Formula, Symmetry, Case, Functional, Remark, Result, measured
Cd3SeTe2, No. 164, at 1 gigapascals, DFT-PBE, -, lattice constant a 4.193 Å; lattice constant c 10.45 Å; density 7.009 g/cm³; mean distance to the nearest neighbour 2.957 Å; mean distance from the Cd site to its 6 nearest neighbours 2.983 Å, -
HfTa3C4, No. 12, -, DFT-PBE, -, volume 11.5 Å³/atom, -
Sn2OF2, No. 12, (001) in-plane biaxial strain of -0.5%, rev-vdW-DF2, -, longest distance from O to its first shell of neighbours 2.126 Å; strain normal to the (001) plane 0.388 %, -
anti-CdCl2-type dicesium oxide, No. 166, -, DFT (LDA), without LO-TO splitting, top optical phonon 325 cm-1, -
Sc2InN3, No. 164, in the unit cell of Sc2GaN3, DFT-PBEsol, doubtful, birefringence (extraordinary less ordinary index) -0.094, -
CdZnSSe, P3m1, -1.5% biaxial strain in the (0001) plane, PBEsol+D3(BJ)+U, -, "energy relative to the unstrained cell 3.750 meV/atom; mean in-plane stress, positive in tension -1.640 GPa", -
Co3NiSi8, No. 12, (001) in-plane biaxial strain of -0.5%, DFT-PBEsol, -, "density of states within about 0.4 eV of the Fermi level 0.263 states/eV per atom; energy relative to the unstrained cell 0.592 meV/atom; mean in-plane stress, positive in tension -1.358 GPa", -
InSb2Ga3N6, P31m, -, DFT-PBE, -, density of states within about 0.4 eV of the Fermi level 0.129 states/eV per atom, -
FePt2Ni, No. 65, (001) in-plane biaxial strain of +2%, DFT (r2SCAN), -, density of states within about 0.4 eV of the Fermi level 0.857 states/eV per atom; largest spin moment on one atom 3.319 μB, -
In2Ga2PSbAs2, C2, at 2 GPa, DFT-PBEsol, -, calculated smallest direct gap 0.217 eV, -
TiO2(B), C2/m, +2.4% biaxial strain in the (001) plane, DFT (LDA), doubtful, mean electron mass 2.62 m_e, "unstrained TiO2 (anatase, I41/amd): electron mass = 1 m_e (single crystal)"
B1 yttrium monoarsenide, -, uniaxial strain ∥ [001]: -0.75%, DFT-PBEsol, -, volume 23.6 Å³/atom, unstrained YAs (Fm-3m): volume = 24.21 Å³/atom (diffraction)
ordered Cd0.5Zn0.5PtF6, No. 2, (001) in-plane biaxial strain of -3%, DFT-PBE, -, volume 13.8 Å³/atom, -
Ba4FeVO8, No. 65, -, DFT (r2SCAN), -, net moment 0.00 μB/atom, -
YSc5N6, No. 164, -, MACE-MPA-0 (machine-learned potential), -, shear modulus (Hill average) 152.2 GPa; Young's modulus (Hill average) 357.4 GPa; elastic constant C11 386.3 GPa; elastic constant C12 82.85 GPa; elastic constant C13 74.63 GPa; elastic constant C33 408.1 GPa, -
HfTaW2Mo2, No. 44, -, PET-MAD-S 1.6 (machine-learned potential), -, energy of formation -0.09 eV/atom, -